HSE06 run on ordered Al₁.₅Ga₀.₅Se₃ (Cm, No. 8), -1.5% equibiaxial strain in (001) finished: computed band gap = 2.81 eV
PET-MAD-S 1.6 (machine-learned potential) run on Li2HgSnS2Te2 (C2) finished: shear modulus (Hill average) = 13.33 GPa, Young's modulus (Hill average) = 34.95 GPa, Poisson's ratio (Hill average) = 0.310, longitudinal speed of sound in a polycrystal = 3.148 km/s, transverse speed of sound in a polycrystal = 1.651 km/s, elastic Debye temperature = 181.7 K
PBEsol run on ordered CaIn₃Si₀.₅Ge₀.₅ (Amm2, No. 38) finished: volume = 25.8 Å³ per atom
PET-OMat-S (machine-learned potential) run on CaSn₂Te₃ (P3̄m1, No. 164) finished: bulk modulus = 39 GPa
SOGGA11 run on WCoPt₂ (I4/mmm, No. 139), treated as non-magnetic finished: density of states within about 0.4 eV of the Fermi level = 1.141 states/eV per atom
MEAM (force field) run on Pt₈Al (I4/mmm, No. 139) finished: bulk modulus = 283 GPa
SOGGA run on Cu₂GeSeS₂ (Cc, No. 9) (remark: doubtful: the gap is so narrow that the bands may be crossed or inverted) finished: computed smallest direct gap = 0.043 eV
r2SCAN run on AlB2-type NbB₂ (remark: without LO-TO splitting) finished: top optical phonon = 797 cm⁻¹
BLYP run on In₂AlP₃ (I4/mmm, No. 139) finished: density of states within about 0.2 eV of the Fermi level = 0.471 states/eV per atom
HSE06 run on ordered Hg₀.₈Zn₀.₂Se₀.₄Te₀.₆ (R3m, No. 160) finished: computed band gap = 0.00 eV
r2SCAN run on K₃BiAs₆Se₁₂ (P3̄, No. 147) finished: mean electron mass = 0.36 electron masses
SevenNet-l3i5 (machine-learned potential) run on SmOBr (R-3m) finished: volume = 24.2 Å³ per atom [experimental value: SmOBr (P4/nmm): volume 20.50 Å³/atom (diffraction)]